First-principles data

| compound | space group | system | method | remark | result | measured |
|---|---|---|---|---|---|---|
| MoW2 | P-3m1 | on the lattice of TiW2 | GGA-PBEsol | - | DOS within ~0.2 eV of EF 0.491 states/eV per atom; mean magnitude of the group velocity on the Fermi surface 8.035 10⁵ m/s; orientationally averaged unscreened plasma frequency 7.911 eV; ħω_p,ab 7.885 eV; Drude plasma energy ħω_p along the c axis 7.963 eV; orientationally averaged ρλ figure of merit 7.395 10⁻¹⁶ Ω m² | - |
| TiMoN2 | P3m1, no. 156 | - | PET-OMat-S (machine-learned potential) | without LO-TO splitting | highest phonon wavenumber at q = 0 (without LO–TO splitting) 606 cm-1 | - |
| SnNb3C2Ge2 | P3m1, no. 156 | - | optB88-vdW | - | DOS within ~0.2 eV of EF 0.756 states/eV per atom | - |
| Ti2Co2GeSi | P-6, no. 174 | uniaxial strain ε = -1.5% along [0001] | PET-OMat-S (machine-learned potential) | - | average volume per atom 13.3 Å³ per atom | - |
| Tl2VCS | P-6m2, no. 187 | ferromagnetic order | GGA-PBE | doubtful | largest atomic spin magnetic moment 0.768 μ_B | - |
| PtNi6 | C2/m | spins alternating (010) planes | LDA | - | magnetic moment 0.00 μB per atom | - |
| paraelectric LiNbO3 | - | - | LDA | - | computed electronic band gap 2.54 eV | LiNbO3 (R3c): optical gap = 3.8 eV (single crystal, onset of fundamental absorption, approximate) |
| Re2S3Se | P-3m1, no. 164 | - | optB86b-vdW | - | DOS within ~0.4 eV of EF 0.845 states/eV per atom | - |
| HgSbSe2 | R-3m | - | SevenNet-0 (machine-learned potential) | - | average volume per atom 25.9 Å³ per atom | - |
| Ge2HfSnO6 | P4/mmm, no. 123 | - | GGA-PBE | doubtful | hole effective mass mh* harmonically averaged over directions 1.640 mₑ | - |
| HfNiSi2 | Pmm2, no. 25 | pressurized to 20 GPa | LDA | - | DOS within ~0.4 eV of EF 0.390 states/eV per atom | - |
| alpha-V2O5 | - | (100) biaxial strain, ε = +1% | PBE0 | - | computed minimum direct band gap 4.461 eV | unstrained V2O5 (Pmmn): smallest direct gap = 2.3 eV (powder, diffuse reflectance) |
| Ba2HfTiO6 | Fm-3m | - | GGA-PBE | - | average volume per atom 13.9 Å³ per atom | - |
| CaSrTi2O6 | P4/mmm, no. 123 | pressurized to 3 GPa | rigid-ion Morse (force field) | - | average volume per atom 11.5 Å³ per atom | - |
| Na3BrI2 | P-3m1, no. 164 | - | GGA-PBE | - | average volume per atom 32.3 Å³ per atom | - |
| Cd2MnTe3 | Cm, no. 8 | uniaxial strain ε = +3% along [010] | PBEsol+U | - | largest atomic spin magnetic moment 4.491 μ_B | - |
| Ta3Ru8Al | R3m, no. 160 | - | PET-OMat-S (machine-learned potential) | - | E_form -0.01 eV/atom | - |
| SrCaZr2O6 | P4mm | - | r²SCAN+rVV10 | - | computed minimum direct band gap 4.145 eV | - |
| InI | Cmcm, no. 63 | ε = +1.6% along [010], all other strain components zero | GGA-PBEsol | - | average electron effective mass 0.18 mₑ | - |
| AlIn3As4 | P-43m, no. 215 | - | r²SCAN | - | lowest optical phonon frequency at Γ (imaginary shown as negative) 54.26 cm-1 | - |
| Mn5C2 | C2/c, no. 15 | +3% (001) biaxial strain, out-of-plane dimension fixed | MACE-MPA-0 (machine-learned potential) | - | E_strain 21.90 meV per atom; mean in-plane stress σ∥ (positive = tensile) 11.71 GPa | - |
| zincblende ZnTe | - | - | SevenNet-l3i5 (machine-learned potential) | without LO-TO splitting | highest phonon wavenumber at q = 0 (without LO–TO splitting) 169 cm-1 | highest zone-centre phonon = 177 cm⁻¹ (zinc blende, single crystal, 300 K, off-resonance Raman) |
| NbC | P-6m2, no. 187 | - | PET-OMat-S (machine-learned potential) | - | E_form -0.14 eV/atom | NbC (face-centred cubic, Fm-3m): formation enthalpy = -140.6 kJ/mol |
| Sb6S2Se3Te4 | Cm | - | PET-OMat-S+D3(BJ) (machine-learned potential) | - | average volume per atom 28.2 Å³ per atom | - |